How well do first-principles methods describe C5H7O2Tl (Iba2)?

Volume
- calculated, r²SCAN+rVV10: 9.89 Å³/atom
- experiment: 10.48 Å³/atom (223 K, diffraction)